Within r2SCAN, O10 Y6 (C2/m, #12) is found to have a volume of 13.4 Å³/atom.
the silver sulfide Ag5S3 (P21, #4) was studied in r2SCAN+rVV10, where its volume equals 20.0 Å³/atom.
Ca1 Fe2 Ge2 Si2 Y1 (Amm2, #38) was studied in r2SCAN, where its volume equals 17.6 Å³/atom.
Within r2SCAN, Ag2MgGeS4 (Pmn21) is found to have a volume of 22.4 Å³/atom.
the silver ruthenium tantalum oxide AgRuTaO5 (Imma, #74) was studied in r2SCAN, where its volume equals 12.1 Å³/atom.
Within r2SCAN+rVV10, BiAuSc2O6 (C2/m) is found to have a volume of 13.5 Å³/atom.
Within r2SCAN, F6 H1 Li1 Ti1 (P1, #1) is found to have a volume of 11.6 Å³/atom.
Be1 Sb2 Si2 (C2, #5) was studied in r2SCAN+rVV10, where its volume equals 23.3 Å³/atom.
Within r2SCAN+rVV10, the scandium sulfide Sc2S5 (Imm2, #44) is found to have a volume of 19.8 Å³/atom.
rock-salt SnTe (Fm-3m) was studied in r2SCAN+rVV10, where its volume equals 31.7 Å³/atom. When it is measured, the volume is 31.55 Å³/atom (diffraction).
Within PBEsol, Ti4Ta7Mn (P4/mmm) is found to have a volume of 16.6 Å³/atom.
Within r2SCAN+rVV10, PbBiTe3 (R-3) is found to have a volume of 36.2 Å³/atom.
the lanthanum scandium germanide La3ScGe3 (Cmce, #64) was studied in r2SCAN, where its volume equals 27.1 Å³/atom.
the cobalt aluminum silicide CoAl2Si (P21/m, #11) was studied in r2SCAN, where its volume equals 13.3 Å³/atom.
LaAl3Te6 (P21/c) was studied in r2SCAN+rVV10, where its volume equals 33.1 Å³/atom.
CdGaAsS (R3m) was studied in r2SCAN, where its volume equals 23.9 Å³/atom.
the potassium vanadium manganese hydride K2VMnH6 (Fm-3m, #225) was studied in r2SCAN+rVV10, where its volume equals 11.9 Å³/atom.
Within r2SCAN, the barium vanadium antimonide BaV2Sb2 (I4/mmm, #139) is found to have a volume of 28.1 Å³/atom.
Within r2SCAN+rVV10, the zirconium tantalum oxide ZrTa2O7 (P21/c, #14) is found to have a volume of 10.0 Å³/atom.
Within r2SCAN+rVV10, the bismuth niobium oxide Bi3NbO5 (P-1, #2) is found to have a volume of 17.1 Å³/atom.
Cs4WS5 (P21/m) was studied in r2SCAN, where its volume equals 37.7 Å³/atom.
Within r2SCAN, the manganese scandium oxide MnScO3 (Cc, #9) is found to have a volume of 10.9 Å³/atom.
Within PBE0, the barium lanthanum copper oxide BaLaCu2O4 (Pmma, #51) is found to have a volume of 15.6 Å³/atom.
Within r2SCAN+U, the manganese iron fluoride MnFeF5 (Cmcm, #63) is found to have a volume of 13.4 Å³/atom.